Simulation summary

WAl<sub>2</sub> (space group Cmcm, #63)
functional: MACE-MPA-0 (machine-learned potential)
formation energy: -0.1 eV per atom

BaSeI (space group Immm, #71)
functional: MVS
remark: doubtful
hole mass (harmonic mean over directions): 2.645 m_e

ordered In<sub>0.5</sub>Al<sub>0.5</sub>P<sub>0.5</sub>Sb<sub>0.5</sub> (space group Pmm2, #25), at a pressure of 6 GPa
functional: r²SCAN+D4
volume: 25 Å³ per atom

Zn2SO (space group Pmc21)
functional: PBEsol
highest zone-centre vibration of the computed cell: 479.4 cm⁻¹
energy of mixing from ZnO and ZnS in the P63mc structure: 62.74 meV/atom

TiAuIn (space group F-43m, #216)
functional: PBEsol
elastic constant C44: 56.90 GPa
Poisson's ratio (Hill average): 0.328
longitudinal speed of sound in a polycrystal: 4.299 km/s
transverse speed of sound in a polycrystal: 2.174 km/s
elastic Debye temperature: 266.1 K

Hg<sub>3</sub>S<sub>2</sub>Se (space group P6<sub>3</sub>mc, #186)
functional: r²SCAN+D3(BJ)-ATM
formation energy: -0.2 eV per atom

Rb<sub>3</sub>AuI<sub>2</sub> (space group I4/mmm, #139)
functional: LDA
mean electron effective mass: 0.54 electron masses

ordered Ga<sub>0.4</sub>Al<sub>0.6</sub>N (space group I4/mmm, #139), at a pressure of 8 GPa
functional: r²SCAN
calculated band gap: 2.8 eV
lab value: Ga0.4Al0.6N (alloy, P63mc): band gap 5.0 eV (film, 10 K, band-edge photoluminescence peak)